compound, space group, case, theory, remark, result, expt.
Ca1 Te1, "R-3m, #166", -, mTASK, -, hole mass (harmonic mean over directions) 0.896 m_e, -
Ge2 Mn2 Tm1, "I4/mmm, #139", +3% biaxial strain in the (110) plane, PBEsol, -, volume 16.8 Å³/atom, -
CoRu2Fe, P4/mmm, -, PET-OMat-S (machine-learned potential), -, elastic constant C44 198.0 GPa; Poisson's ratio (Hill average) 0.205; longitudinal speed of sound in a polycrystal 5.928 km/s; transverse speed of sound in a polycrystal 3.609 km/s; elastic Debye temperature 516.1 K, -
Ca4 Ga6 O12 S1, "I-43m, #217", -, PBEsol, -, median energy of the optical transitions 8.495 eV, -
IrAu3, Pm-3m, -, PET-OMat-S (machine-learned potential), -, bulk modulus 178 GPa, -
Cd1 O1, "Pm-3m, #221", at 6 GPa, r2SCAN, -, lattice constant a 2.865 Å; density 9.065 g/cm³; mean distance to the nearest neighbour 2.481 Å; shortest distance from Cd to its first shell of neighbours 2.481 Å; longest distance from Cd to its first shell of neighbours 2.481 Å; change in volume -3.538 %, "Cd1 O1 (rock-salt, Fm-3m) at ambient pressure: density = 8.15 g/cm³"
Fe1 In3 Mg1, "Pm-3m, #221", -, PBEsol+DMFT, not the ground state, theoretical band gap 0.00 eV, -
zeta′-Au₅Sn, -, -, r2SCAN, -, volume 18.4 Å³/atom, volume = 17.88 Å³/atom (diffraction)
Al1 B4 N1 Sb4, "R3m, #160", at 5 GPa, PBEsol, doubtful: it relaxed to a cell whose proportions differ from the given one's by over 8%, density of states within about 0.2 eV of the Fermi level 0.331 states/eV per atom, -
Al2 La1 Pt1, "Cmcm, #63", -, SevenNet-0 (machine-learned potential), -, formation energy -0.97 eV/atom, -
La2Si2O7, C2/m, at 10 GPa, LC-ωPBE, -, onset of strong absorption (10 per μm) 12.71 eV; reflectance at 589 nm 5.088 %; refractive index at 589 nm 1.583; extinction coefficient at 589 nm 0.000; refractive index at 193 nm 1.641; extinction coefficient at 193 nm 0.000, "La2Si2O7 (phase not stated) at ambient pressure: refractive index = 1.762 (at 589 nm, greatest principal value)"
Al1 La1 S3, "R-3c, #167", -3% uniaxial strain along [1-100], MN15, "doubtful: the cells may differ in a second way, such as a distortion that only some of them made, so their differences needn't come from the stated change", theoretical band gap 4.08 eV, -
AgAlSeSO8, C2/m, C2/m order with 100% unlike pairs, HSE06, -, formation energy -1.42 eV/atom, -
Na2AlH5, P4/mmm, -, AM05, -, hole mass (harmonic mean over directions) 0.921 m_e, -
tetragonal WO3, P4/ncc, +1.2% uniaxial strain along [100], optB88-vdW, -, hole mass (harmonic mean over directions) 1.621 m_e, -
A15 W, -, -2% uniaxial strain along [111], PBEsol, -, volume 15.8 Å³/atom, unstrained W (Pm-3n): volume = 16.42 Å³/atom (diffraction)
ordered Ta₀.₅Nb₁.₅PdSi₂, "Cm, #8", -, HSE06, -, volume 15.0 Å³/atom, -
La1 O4 W1, "I4₁/a, #88", -, HSE06, "doubtful: a missing or small moment may come from starting with too little spin, or none", theoretical band gap 0.00 eV, -
O3 Pb1 Zn2, "Immm, #71", -, HLE16, -, hole mass (harmonic mean over directions) 0.906 m_e, -
C₂H₄P₄, "Cc, #9", -, r2SCAN+D3(BJ), -, theoretical smallest direct gap 2.200 eV, -
NiPd5Si3, I-4m2, -, HISS, -, theoretical band gap 0.00 eV, -
Cr2 Pt9 Ti1, "P4/mmm, #123", -, optPBE-vdW, doubtful: it includes the strain energy of another functional's geometry, formation energy -0.44 eV/atom, -
Re1 Te6 Zr2, "C2/m, #12", -, HSE06, doubtful, spin polarisation near the Fermi level -37.81 %; largest spin moment on one atom 1.766 μB, -
O3 Sc1 V1, "Pnma, #62", +0.5% uniaxial strain along [010], PBEsol, -, "largest spin moment on one atom 1.507 μB; energy relative to the unstrained cell 0.152 meV/atom; uniaxial stress, positive in tension 0.849 GPa", -
GaIn4As2Sb3, I-4m2, +1% uniaxial strain along [100], vdW-DF2, -, theoretical band gap 0.00 eV, -
Al2 Nb3, "P4/mbm, #127", at 10 GPa, r2SCAN, -, volume 16.2 Å³/atom, -
RbCo2O3, R-3m, -, PBE+U, -, largest spin moment on one atom 1.340 μB, -
Fe2In3, P-3m1, "+2% biaxial strain in the (0001) plane, other dimensions held", HSE06, -, net magnetic moment 1.08 μB/atom, -
ordered ZnS₀.₂₅Se₀.₅Te₀.₂₅, "Pmm2, #25", at 2 GPa, mBJ, doubtful, hole mass (harmonic mean over directions) 0.511 m_e, -
Ni1 Ru2 Sn3, "Cmmm, #65", -, BEEF-vdW, -, formation energy -0.10 eV/atom, -
Al3 La1 Pd4, "C2/m, #12", +1% biaxial strain in the (0001) plane, PBEsol, doubtful: it relaxed to a cell whose proportions differ from the given one's by over 8%, volume 17.5 Å³/atom, -
Ag3 Na3 Sb2, "R-3m, #166", -, evGW@r2SCAN, -, onset of strong absorption (10 per μm) 1.268 eV; reflectance at 589 nm 49.79 %; refractive index at 589 nm 4.378; extinction coefficient at 589 nm 2.439; refractive index at 193 nm 0.910; extinction coefficient at 193 nm 1.612, -